Calculated properties

compound  symmetry  case  method  result  experiment
Cd<sub>3</sub>SiO<sub>5</sub>  No. 129  -  Boltzmann equation in the hybrid HSE06  average phonon linewidth as a percentage of frequency at 300 K from a BTE calculation at the HSE06 level 27.09 %  -
magnesium zinc telluride Mg<sub>3</sub>ZnTe<sub>4</sub>  No. 121  -  HSEsol  total magnetic moment per atom 0.0 μ_B/atom  -
bismite (Bi<sub>2</sub>O<sub>3</sub>)  -  -  G0W0 with spin-orbit coupling  calculated band gap 3.3 eV  band gap = 2.8 eV (α, monoclinic)
Pu-Ga compound Pu<sub>2</sub>Ga  No. 194  -  DFT (r2SCAN)  total magnetic moment per atom 0.0 μ_B/atom  -
InTeS<sub>2</sub>  No. 166  -  DFT (r2SCAN)  crystal density 4.98 g/cm3; formation energy ΔE<sub>cp</sub> relative to the most competing phases 99 meV per atom; cohesive energy 3.02 eV/atom; density of states at the Fermi level 0.35 per eV per atom  -
Ho<sub>2</sub>O<sub>2</sub>(CN<sub>2</sub>)  No. 164  -  the Bethe-Salpeter equation for an X-ray absorption spectrum (on r2SCAN's bands)  O K-edge XANES first-peak cross section (BSE) 2.04 Mb  -
Sc4C3  I-43d  temperature: 900, bands: hse06, carriers: electrons, doping: 19  r2SCAN's bands fitted to HSE06's (with spin-orbit coupling)  E<sub>g</sub> used (HSE06+SOC) 0.97 eV  -
dysprosium silver telluride DyAgTe<sub>2</sub>  No. 113  -  DFT (r2SCAN)  shear modulus 23 GPa; E 58 GPa  -
BiNiO4  I41md  -  r2SCAN+U  shear modulus 57 GPa; E 151 GPa  -
lanthanum telluride La<sub>4</sub>Te<sub>7</sub>  No. 117  temperature: 300  r2SCAN+rVV10  four-phonon scattering fraction for heat-carrying modes at 300 K from the Boltzmann transport equation with r2SCAN 5.5 %; phonon MFP at 50% of cumulative κ<sub>L</sub> at 300 K from the Boltzmann transport equation with r2SCAN 33.7 nm  -
Ta2C  P-31m  (11-21) surface  DFT (r2SCAN)  vacuum work function 4.5 eV  -
Sc-Pd-Ga compound ScPdGa  No. 62  (201)-oriented surface  DFT (r2SCAN)  vacuum work function 3.7 eV  -
Tb6ErTe8  Fm-3m  -  DFT (r2SCAN)  shear modulus 32 GPa; E 82 GPa  -
TlBiP2Se6  P21/c  -  r2SCAN+rVV10  mean atomic volume 27 Å³ per atom  volume = 26.17 Å³/atom (293 K, diffraction)
iron oxide Fe<sub>13</sub>O<sub>15</sub>  No. 2  -  r2SCAN+U  total magnetic moment per atom 0.0 μ_B/atom  -
aluminum sulfide AlS  No. 194  -  a thermal average over PBEsol's bands (fitted to HSE06's)  hole conductivity effective mass (HSE06 bands) 0.767 m_e  -
zirconium niobium boride ZrNbB<sub>4</sub>  No. 191  -  anisotropic Eliashberg theory in PBEsol  T<sub>c</sub> (aniso. Eliashberg) 0.1 K  -
barium zinc phosphide Ba<sub>3</sub>Zn<sub>2</sub>P<sub>4</sub>  No. 12  -  hybrid DFT (HSE06)  calculated direct band gap 0.31 eV  -
sulphotsumoite (Bi<sub>3</sub>Te<sub>2</sub>S)  -  -  Meep, on r2SCAN+rVV10  wire grid polarizer contrast ratio at 193 nm 9.3 dB; transmission of the wire grid at 193 nm 22 %  -
barium rhodium silicide BaRh<sub>2</sub>Si<sub>2</sub>  No. 14  (100)-oriented surface  DFT (r2SCAN)  vacuum work function 4.1 eV  -
barium ruthenium oxide Ba<sub>2</sub>Ru<sub>7</sub>O<sub>18</sub>  No. 2  -  DFT (r2SCAN)  calculated band gap 0.2 eV  -
ruthenium germanide Ru<sub>3</sub>Ge<sub>7</sub>  No. 229  wavelength: 555, thickness: 200  DFT-PBEsol  b* component in CIE L*a*b* color space -9; C*<sub>ab</sub> 9; solar absorptivity of a planar surface 47 %; T<sub>vis</sub> (daylight, 200 nm thick film) 0.00 %; width of the photon-energy interval showing hyperbolic behaviour 0.00 eV; variation of reflectance R with polarisation at 555 nm 0 points  -
filled skutterudite LaFe4As12  Im-3  (310) surface  DFT (r2SCAN)  γ<sub>surf</sub> 1.1 J m⁻²  -
strontium copper phosphide SrCu<sub>5</sub>P<sub>3</sub>  No. 63  (130)-oriented surface  DFT (r2SCAN)  vacuum work function 4.2 eV  -